DFT results

Compound, Space group, Case, expt., Theory, Remark, Result
Au, Fm-3m, -3% uniaxial strain along [001], -, OFR2, "doubtful: the k-mesh, or the interpolation on it, may be too coarse", "energy relative to the unstrained cell -0.237 meV/atom; uniaxial stress, positive in tension -0.557 GPa"
NSc₂Zr, Immm, -, -, BEEF-vdW, -, formation energy -0.9 eV/atom
Au₂CrO₂, P3̄m1, "+1% biaxial strain in the (0001) plane, other dimensions held", -, WC, doubtful, density of states within about 0.2 eV of the Fermi level 0.464 states/eV per atom
CsMgSbBr6, P312, at 6 GPa, -, PBEsol, -, lowest optical phonon at the zone centre (negative if imaginary) -45.17 cm⁻¹; mean electronic relative permittivity 4.474; long-wavelength refractive index (mean over directions) 2.115; birefringence (extraordinary less ordinary index) -0.064
AgIn₂Zr, P4/mmm, -, -, TM, -, formation energy -0.3 eV/atom
ReTiB2, Amm2, -, -, PBEsol, -, density of states within about 0.2 eV of the Fermi level 0.421 states/eV per atom; mean Fermi velocity 4.722 10⁵ m/s; shear modulus (Hill average) 212.0 GPa; Young's modulus (Hill average) 517.7 GPa; Poisson's ratio (Hill average) 0.221; longitudinal speed of sound in a polycrystal 7.395 km/s
RuSi₂, I4/mcm, on the lattice of CoSi2, -, HSE06, -, density of states within about 0.2 eV of the Fermi level 0.417 states/eV per atom
BPt₂, P6₃/mmc, +0.75% biaxial strain in the (0001) plane, -, PET-OMat-S (machine-learned potential), -, lowest optical phonon at the zone centre (negative if imaginary) 22.88 cm⁻¹
stibnite Sb2S3, Pnma, +1.5% biaxial strain in the (001) plane, -, PET-OMat-S+D3(BJ) (machine-learned potential), without LO-TO splitting, highest zone-center phonon frequency 322 cm-1
Mg₃Se₄Zn, Amm2, -, -, r²SCAN, -, hole mass (harmonic mean over directions) 0.968 m_e; highest zone-centre vibration of the computed cell 315.0 cm⁻¹; energy of mixing from MgSe and ZnSe in the P42/mnm structure 10.73 meV/atom
CSi₃Sn₂, Imm2, +1.5% biaxial strain in the (100) plane, -, PET-OMAD-S (machine-learned potential), -, lowest optical phonon at the zone centre (negative if imaginary) 46.95 cm⁻¹
tantalum(V) oxide, Cmmm, +1% biaxial strain in the (001) plane, "unstrained Ta2O5 (Amm2): band gap = 4.0 eV (powder, diffuse reflectance)", B3PW91, -, theoretical smallest direct gap 4.465 eV
Ba₆O₃Se₅Zr, Fmm2, -, -, MACE-MPA-0 (machine-learned potential), -, lowest optical phonon at the zone centre (negative if imaginary) -74.56 cm⁻¹
Sn4GeSe5, I4, -, -, PET-OMAD-S (machine-learned potential), without LO-TO splitting, highest zone-center phonon frequency 139 cm-1
Zr3IrZnNiAl3, P-6, -, -, HSE06, -, theoretical band gap 0.0 eV
Ba₂CdFe, R3m, -, -, SCAN+rVV10, -, net magnetic moment 0.0 μB/atom